Calculated properties

Compound  Symmetry  System  Method  Remark  Result  experimental value
galena (lead(II) sulfide)  Fm-3m  +1.5% biaxial strain parallel to (001)  optB86b-vdW  -  energy relative to the unstrained cell 5.114 meV/atom; mean in-plane stress, positive in tension 2.108 GPa  -
Mg2Zn2TeSe3  Fmm2  +1.5% biaxial strain in the (001) plane, other dimensions held  GGA-PBE  -  electron effective mass 0.13 electron masses  -
CoNi2Si6  I4/mmm  +0.5% biaxial strain in the (110) plane  GFN1-xTB (tight binding)  doubtful: it relaxed to a cell whose proportions differ from the given one's by over 8%  energy relative to the unstrained cell 0.154 meV/atom; mean in-plane stress, positive in tension 0.508 GPa  -
MoW3Se6Te2  -  free-standing 2D crystal, ΔL/L0 = +2% along the in-plane direction orthogonal to a shortest lattice vector, other dimensions clamped  GGA-PBE  doubtful  electron affinity 3.46 eV  -
Sr2GaTaO6  P4/mbm  -  GGA-PBEsol  -  density 7.098 g/cm³; mean distance to the nearest neighbour 2.085 Å; lattice constant a 5.510 Å; lattice constant c 8.043 Å  -
1T-tin diselenide  P-3m1  -2.25% axial strain in the [1-100] direction  HSE06@PBE  -  calculated smallest direct gap 1.688 eV  unstrained SnSe2 (CdI2 type (C6), P-3m1): smallest direct gap 1.62 eV (direct transition, optical absorption)
Li2AuP  P63/mmc  +2.4% biaxial strain in the (0001) plane  GGA-PBEsol  -  lowest optical phonon at the zone centre (negative if imaginary) 31.34 cm⁻¹  -
monoclinic AlB3N3P  Cm  -  vdW-DF-C09  doubtful  hole mass (harmonic mean over directions) 0.449 m_e  -
SbGaB2N4  Amm2  -  MS2  -  density of states within about 0.2 eV of the Fermi level 0.096 states/eV per atom  -
hexagonal ScBi2AlO6  P-6m2  -  MACE-MPA-0+D3(BJ) (machine-learned potential)  -  elastic constant C44 76.34 GPa; Poisson's ratio (Hill average) 0.353; longitudinal speed of sound in a polycrystal 5.293 km/s; transverse speed of sound in a polycrystal 2.522 km/s; elastic Debye temperature 352.9 K  -
β-silicon nitride  P63/m  +2% axial strain in the [11-20] direction  PET-MAD-S 1.6 (machine-learned potential)  -  volume 10.5 Å³ per atom  unstrained Si3N4 (P63/m): volume 10.39 Å³/atom (200 K, diffraction)
cubic PTO  Pm-3m  -  GGA-PBEsol  -  shear modulus (Hill average) 98.86 GPa; Young's modulus (Hill average) 252.8 GPa; elastic constant C11 318.2 GPa; elastic constant C12 125.9 GPa; elastic constant C44 100.7 GPa  C11 234 GPa (cubic paraelectric, 783 K), C44 62 GPa (cubic paraelectric, 783 K); PbTiO3 (P4mm): Young's modulus 81 GPa (298 K)
tetragonal ZrWTe8  P422  -  GGA-PBE  -  formation energy -0.27 eV per atom  -
Mg3ZnO4  Pm-3m  +1% uniaxial strain along [110]  GGA-PBE  -  density 4.282 g/cm³; mean distance to the nearest neighbour 2.128 Å; shortest distance from Zn to its first shell of neighbours 2.128 Å; longest distance from Zn to its first shell of neighbours 2.147 Å; mean transverse strain -0.215 %  -
trigonal SnVSeTe3  P3m1  -  LDA  -  magnetic moment 0.14 μB per atom  -
monoclinic Sb4S3Se3  P2/m  -  r²SCAN  doubtful: the gap is so narrow that the bands may be inverted  electron effective mass 0.17 electron masses  -
MgEuNi  P213  -  PBE+U  -  lattice constant a 6.707 Å  -
trigonal VNbCN  P3m1  +1.5% biaxial strain parallel to (11-20)  r2SCAN+rVV10  -  density of states within about 0.2 eV of the Fermi level 0.515 states/eV per atom; mean Fermi velocity 3.423 10⁵ m/s  -
orthorhombic YBa2Cu3O7  Pmmm  -1.5% biaxial strain parallel to (010)  GGA-PBEsol  -  longest distance from Y to its first shell of neighbours 2.387 Å; strain normal to the (010) plane 1.298 %  -
BiNbSe4  P-6m2  -  WC  -  density of states within about 0.2 eV of the Fermi level 0.823 states/eV per atom  -
orthorhombic Pb2BiNbO6  Amm2  -  r²SCAN  -  calculated band gap 2.02 eV  -
trigonal In2Ga6TeSe7  P3m1  +1.8% shear deformation between [1-100] and [0001]  PBE+D3(BJ)  -  mean distance to the nearest neighbour 2.528 Å; shortest distance from In to its first shell of neighbours 2.621 Å; longest distance from In to its first shell of neighbours 2.628 Å  -
fcc silver  -  -  r²SCAN  -  density of states within about 0.2 eV of the Fermi level 0.258 states/eV per atom; mean Fermi velocity 14.70 10⁵ m/s; shear modulus (Hill average) 28.92 GPa; Young's modulus (Hill average) 79.35 GPa; elastic constant C11 123.5 GPa; elastic constant C12 92.98 GPa  shear modulus 27 GPa (approximate), Young's modulus 82.7 GPa (isotropic), C11 122 GPa (cubic, single crystal, 298 K, adiabatic), C12 92 GPa (cubic, 298 K)
trigonal BaSr2O3  P-3m1  -2% axial strain in the [0001] direction  rigid-ion Morse (force field)  -  energy relative to the unstrained cell 1.431 meV/atom; uniaxial stress, positive in tension -1.226 GPa  -